DFT results

Formula & Symmetry & experiment & Method & Result \\
\hline
Y$_{2}$Rh$_{4}$Ge$_{3}$Sb & P$\bar{4}$m2 & - & DFT (r2SCAN) & unscreened free-carrier plasma energy ħω_p 3.97 eV; smallest principal Drude plasma energy ħω_p 2.74 eV; lowest-energy plasmon 18.23 eV; plasmonic quality factor −ε$_{1}$/ε$_{2}$ at 633 nm 0.22; fraction of incident sunlight absorbed by an opaque specimen 43 %; fraction of daylight transmitted by a 10-nm-thick film 34 % \\
La-Ni-Pd-Cu compound La$_{2}$NiPdCu & P2$_{1}$/m & - & DFT (r2SCAN) & number of electrons in occupied 4d states per Pd atom 9.3; occupied Pd 4d band center relative to the Fermi level -3.30 eV; number of electrons in occupied 3d states per Cu atom 9.7; occupied Cu 3d band center relative to the Fermi level -2.75 eV \\
francium thallium chloride (FrTl$_{5}$Cl$_{6}$) & C2/m & - & r²SCAN+rVV10 shifted to the HSE06 gap & direct absorption onset at α = 1 μm⁻¹ 3.80 eV; computed excess of the optical onset over the energy gap 0.12 eV; direct absorption onset at α = 10 μm⁻¹ 4.37 eV; α$_{direct}$ at λ = 589 nm 0.00 per μm; ideal solar cell efficiency η (thickness L = 0.5 μm, direct absorption) 0.3 % \\
cesium rubidium vanadium oxide (Cs$_{3}$RbV$_{2}$O$_{7}$) & C2/m & - & DFT (r2SCAN) & number of electrons in occupied 2p states per O atom 4.9; barycentre of the filled part of the O 2p band referenced to the valence band edge E$_{v}$ -1.46 eV \\
Rh$_{6}$SiB$_{2}$ & Immm & - & DFT (r2SCAN) & mean Bader charge on rhodium atoms -0.18 e; mean Bader charge on silicon atoms 0.94 e; mean Bader charge on boron atoms 0.08 e \\
Ge(SeO$_{3}$)$_{2}$ & P2$_{1}$/c & band gap 5.27 eV (powder, optical diffuse reflectance) & GW (G0W0 from r²SCAN) & computed electronic band gap 6.83 eV \\
Ca-La-Mg compound CaLa$_{4}$Mg$_{2}$ & R$\bar{3}$m & - & DFT (r2SCAN) & ε$_{2}$^inter(3 eV) 7.4; ε$_{2}$^inter(5 eV) 3.3 \\
Lu5GaS9 & P-1 & - & DFT (r2SCAN) & second-order elastic constant C$_{44}$ 31.9 GPa; second-order elastic constant C$_{55}$ 30.3 GPa; second-order elastic constant C$_{66}$ 44.0 GPa; second-order elastic constant C$_{14}$ -1.5 GPa; second-order elastic constant C$_{15}$ 3.2 GPa; second-order elastic constant C$_{16}$ -1.0 GPa \\
Fe$_{3}$Sb$_{2}$O$_{4}$Br$_{4}$ & Cmce & - & r²SCAN+U+rVV10 & density of states effective mass of holes 18 m_e; valence band effective density of states N$_{v}$ at 300 K 1.9e+21 per cm³; energy separation to the next valence band of the same spin 0.02 eV \\
Sr-Ca-Pd compound SrCaPd$_{2}$ & P4/mmm & - & DFT (r2SCAN) & volume 23.5 Å³ per atom \\
Pd-Ag-Au compound PdAgAu & I4mm & - & DFT (r2SCAN) & mean Bader charge on palladium atoms -0.05 e; mean Bader charge on silver atoms 0.18 e; mean Bader charge on gold atoms -0.13 e \\
titanium(III) sulfide & P2$_{1}$/m & - & DFT (r2SCAN) & compression modulus 73 GPa \\